Calculated properties

At the HSE06 level, K3AsO3Se in P21/m shows a computed least direct gap of 4.06 eV and a computed band gap with spin-orbit coupling of 4.00 eV.
According to HSE06, C17H17O5P in P21 has a computed least direct gap of 2.88 eV and a computed band gap with spin-orbit coupling of 2.85 eV.
According to HSE06, C13H13ClO5 in C2 has a computed least direct gap of 3.99 eV and a computed band gap with spin-orbit coupling of 3.99 eV.
At the HSE06 level, Ba2SrS3 in Immm shows a computed least direct gap of 3.34 eV and a computed band gap with spin-orbit coupling of 3.14 eV.
According to r2SCAN+rVV10, C12H10Cl2CsN2O4 in P-1 has a computed least direct gap of 0.52 eV.
According to HSE06, Pb3PoO4Br2 in Amm2 has a computed least direct gap of 2.97 eV, a computed band gap with spin-orbit coupling of 2.27 eV and a computed least direct gap with spin-orbit coupling of 2.71 eV.
According to r2SCAN+rVV10, Cs6H3IBr2 in C2/m has a computed least direct gap of 3.38 eV and a computed band gap with spin-orbit coupling of 3.31 eV.
At the HSE06 level, Cs3NaU2Se6 in C2/m shows a computed least direct gap of 2.34 eV.
According to HSE06, GdH3 in P63/mmc has a computed least direct gap of 0.59 eV. When GdH3 (P-3c1) is measured, the optical gap is 2.55 eV (at an unstated temperature, by optical transmission, on a film).
At the HSE06 level, MnSe5 in P2/m shows a computed least direct gap of 0.62 eV.
According to HSE06, Li2Sn(OH)6·2H2O in P21/c has a computed least direct gap of 6.11 eV, a computed band gap with spin-orbit coupling of 6.09 eV and a computed least direct gap with spin-orbit coupling of 6.11 eV.
According to HSE06, KTaF6 in Fm-3m has a computed least direct gap of 8.79 eV, a computed band gap with spin-orbit coupling of 8.64 eV and a computed least direct gap with spin-orbit coupling of 8.64 eV.
According to r2SCAN, FrIn3 in I-4m2 has a computed least direct gap of 0.29 eV, a computed band gap with spin-orbit coupling of 0.11 eV and a computed least direct gap with spin-orbit coupling of 0.29 eV.
At the HSE06 level, Ca3EuN2I2 in P3m1 shows a computed least direct gap of 1.74 eV.
According to HSE06, SrCa2MnCl8 in P2/m has a computed least direct gap of 5.75 eV.
At the HSE06 level, Na3HgF7 in Cm shows a computed least direct gap of 1.16 eV.
According to HSE06, ScH2Cl3 in P63/mmc has a computed least direct gap of 3.94 eV and a computed band gap with spin-orbit coupling of 3.94 eV.
According to GW (G0W0 from r2SCAN), VMoO5 in P4/n has a computed least direct gap of 2.32 eV, a computed band gap with spin-orbit coupling of 2.31 eV, a quasiparticle weight at valence top of 0.69 and a quasiparticle weight at conduction bottom of 0.72. In experiments on it, the optical gap is 0.9 eV (direct allowed plot, lower of two edges, photoacoustic spectroscopy) and the optical gap is 0.9 eV (direct allowed extrapolation, lower of two edges, photoacoustic spectroscopy).
According to HSE06, SrNi2V2O8 in I41cd has a computed least direct gap of 4.31 eV.
According to r2SCAN+rVV10, C13H13Br3O3 in P-1 has a computed least direct gap of 3.21 eV.
According to HSE06, Al2SnSe4 in Cccm has a computed least direct gap of 2.34 eV, a computed band gap with spin-orbit coupling of 2.25 eV and a computed least direct gap with spin-orbit coupling of 2.25 eV.
According to r2SCAN+rVV10, Cs2KSn2Br7 in I4/mmm has a computed least direct gap of 1.08 eV and a computed band gap with spin-orbit coupling of 0.87 eV.
According to HSE06, CoW(PO4)2 in P21/m has a computed least direct gap of 1.84 eV.
At the HSE06 level, C6H3ClN2O4 in P212121 shows a computed least direct gap of 3.48 eV and a computed band gap with spin-orbit coupling of 3.30 eV.
At the HSE06 level, CsReBrCl3 in Ama2 shows a computed least direct gap of 1.87 eV, a computed band gap with spin-orbit coupling of 1.78 eV and a computed least direct gap with spin-orbit coupling of 1.78 eV.
At the HSE06 level, SrCaO2 in R-3m shows a computed least direct gap of 5.19 eV and a computed band gap with spin-orbit coupling of 4.93 eV.
According to r2SCAN+U+rVV10, KTlFeBr5 in C2/c has a computed least direct gap of 1.82 eV and a computed band gap with spin-orbit coupling of 1.73 eV.
At the r2SCAN level, RbPrBeF6 in P21/m (remark: 4f levels left out) shows a computed least direct gap of 8.20 eV.
At the HSE06 level, C16H20Mo6N6O22Zn in P-1 shows a computed least direct gap of 3.60 eV and a computed band gap with spin-orbit coupling of 3.59 eV.
At the HSE06 level, SrPbSe2 in P4/mmm shows a computed least direct gap of 1.27 eV, a computed band gap with spin-orbit coupling of 0.49 eV and a computed least direct gap with spin-orbit coupling of 0.49 eV.
At the HSE06 level, olivine-type LiInGeO4 shows a computed least direct gap of 4.26 eV and a computed band gap with spin-orbit coupling of 4.26 eV.
According to HSE06, Cu2WTe4 in I-42m has a computed least direct gap of 1.30 eV, a computed band gap with spin-orbit coupling of 0.93 eV and a computed least direct gap with spin-orbit coupling of 1.19 eV.